With PBEsol, we obtain for Ag7In5 (Imm2) (+2.4% uniaxial strain along [100]) a unit-cell edge length a of 3.219 Å, a length of lattice vector b of 27.63 Å, a c of 5.192 Å, a ρ_calc of 9.558 g cm⁻³, a mean NN distance of 2.881 Å and a minimum distance from Ag to its nearest neighbors of 2.867 Å. As measured, unstrained La2O2S (hexagonal, P-3m1) has a = 4.045 Å and a density of 5.75 g/cm³. With PBE, we obtain for hexagonal La2O2S (P-3m1) (+1.5% biaxial strain in the (0001) plane) a unit-cell edge length a of 4.124 Å, a c of 6.873 Å, a ρ_calc of 5.608 g cm⁻³, a mean NN distance of 2.524 Å, a minimum distance from S to its nearest neighbors of 3.064 Å and a longest S bond length in the first coordination shell of 3.064 Å. Experimentally, TiSi (Pnma) has a = 6.55, b = 3.64, c = 4.99 Å (published cell of synthetic TiSi, on the paper's own axes). Experimentally, unstrained TiSi (Pnma) has a density of 4.21 g/cm³ (X-ray). With PBEsol, we obtain for FeB-type titanium monosilicide (under biaxial strain of +1% in the (100) plane) a unit-cell edge length a of 6.400 Å, a length of lattice vector b of 3.657 Å, a c of 5.014 Å, a ρ_calc of 4.298 g cm⁻³, a mean NN distance of 2.486 Å and a minimum distance from Si to its nearest neighbors of 2.407 Å. Calculations on ZrNb3N4 (R-3m, rhombohedral) (P = 6 GPa) with PBE yield a unit-cell edge length a of 3.140 Å, a c of 30.58 Å, a ρ_calc of 8.127 g cm⁻³, a mean NN distance of 2.207 Å, a minimum distance from Nb to its nearest neighbors of 2.192 Å and a longest Nb bond length in the first coordination shell of 2.213 Å. Calculations on WMoS2Se2 (P3m1) (-1% uniaxial strain along [11-20]) with PBE+D3(BJ) yield a unit-cell edge length a of 3.210 Å, a c of 12.42 Å, a ρ_calc of 7.562 g cm⁻³, a mean NN distance of 2.443 Å, a minimum distance from S to its nearest neighbors of 2.398 Å and a longest S bond length in the first coordination shell of 2.414 Å. With PBE, we obtain for PbSi3C2Ge2 (Pm, monoclinic) (uniaxial strain ∥ [001]: +1%) a unit-cell edge length a of 6.233 Å, a length of lattice vector b of 3.207 Å, a c of 14.37 Å, a ρ_calc of 5.428 g cm⁻³, a mean NN distance of 2.137 Å and a minimum distance from Si to its nearest neighbors of 1.847 Å. In the lab, Ge2As2Te5 (P-3m1) shows a = 4.084, c = 17.01 Å (trigonal) and a density of 6.3 g/cm³ (trigonal, X-ray density). With rev-vdW-DF2, we obtain for Ge2As2Te5 (P-3m1) a unit-cell edge length a of 4.150 Å, a c of 16.68 Å, a ρ_calc of 6.231 g cm⁻³, a mean NN distance of 2.915 Å, a minimum distance from As to its nearest neighbors of 2.857 Å and a longest As bond length in the first coordination shell of 3.028 Å. Calculations on NbWS4 (Cm, monoclinic) (under biaxial strain of -1% in the (100) plane) with r2SCAN+D3(BJ) yield a unit-cell edge length a of 12.24 Å, a length of lattice vector b of 3.221 Å, a c of 5.598 Å, a ρ_calc of 6.165 g cm⁻³, a mean NN distance of 2.410 Å and a minimum distance from S to its nearest neighbors of 2.400 Å. With r²SCAN, we obtain for Sn2PbZrO6 (Fm-3m, cubic) a unit-cell edge length a of 8.368 Å, a ρ_calc of 7.163 g cm⁻³ and a mean NN distance of 2.248 Å. Calculations on Hg5Zn3S7Se (P3m1) with PBE yield a unit-cell edge length a of 4.098 Å, a c of 27.27 Å, a ρ_calc of 6.292 g cm⁻³, a mean NN distance of 2.487 Å, a minimum distance from S to its nearest neighbors of 2.349 Å and a longest S bond length in the first coordination shell of 2.582 Å. As measured, unstrained SrTiO3 (Pm-3m) has a density of 5.13 g/cm³ (synthetic). As measured, unstrained SrTiO3 (perovskite, Pm-3m) has a = 3.92 Å (cubic perovskite cell). Calculations on cubic perovskite strontium titanate (uniaxial strain ∥ [111]: +1.6%) with PBEsol yield a unit-cell edge length a of 3.907 Å, a ρ_calc of 5.111 g cm⁻³, a mean NN distance of 2.112 Å, a minimum distance from O to its nearest neighbors of 1.953 Å, a longest O bond length in the first coordination shell of 1.953 Å and an average transverse strain of -0.381 %. In the lab, YCoGa5 (HoCoGa5-type tetragonal, P4/mmm) at ambient pressure shows a = 4.213, c = 6.793 Å (single crystal, 296 K, single-crystal X-ray diffraction). Calculations on YCoGa5 (P4/mmm, tetragonal) (P = 6 GPa) with PBE yield a unit-cell edge length a of 4.141 Å, a c of 6.705 Å, a ρ_calc of 7.169 g cm⁻³, a mean NN distance of 2.574 Å, a minimum distance from Co to its nearest neighbors of 2.432 Å and a longest Co bond length in the first coordination shell of 2.432 Å. Calculations on TbFe8NiSi2 (I41/amd, tetragonal) with PBE yield a unit-cell edge length a of 9.960 Å and a c of 6.192 Å. In the lab, Mg2SiO4 (Fd-3m) shows a = 8.06 Å (γ (spinel)) and a density of 3.563 g/cm³ (ringwoodite, anhydrous). Calculations on Mg2SiO4 (Fd-3m) with PBEsol yield a unit-cell edge length a of 8.077 Å, a ρ_calc of 3.547 g cm⁻³, a mean NN distance of 1.785 Å, a minimum distance from O to its nearest neighbors of 1.673 Å and a longest O bond length in the first coordination shell of 1.673 Å. With PBE, we obtain for NbW (Cmmm) (at 9 GPa) a unit-cell edge length a of 3.191 Å, a length of lattice vector b of 4.501 Å, a c of 4.549 Å, a ρ_calc of 14.06 g cm⁻³, a mean NN distance of 2.759 Å and a minimum distance from Nb to its nearest neighbors of 2.759 Å. With PBEsol, we obtain for ordered Ga0.5Al0.5P0.5As0.5 (Pmm2, orthorhombic) a unit-cell edge length a of 3.937 Å, a length of lattice vector b of 3.938 Å, a c of 16.65 Å, a ρ_calc of 3.910 g cm⁻³, a mean NN distance of 2.399 Å and a minimum distance from P to its nearest neighbors of 2.380 Å.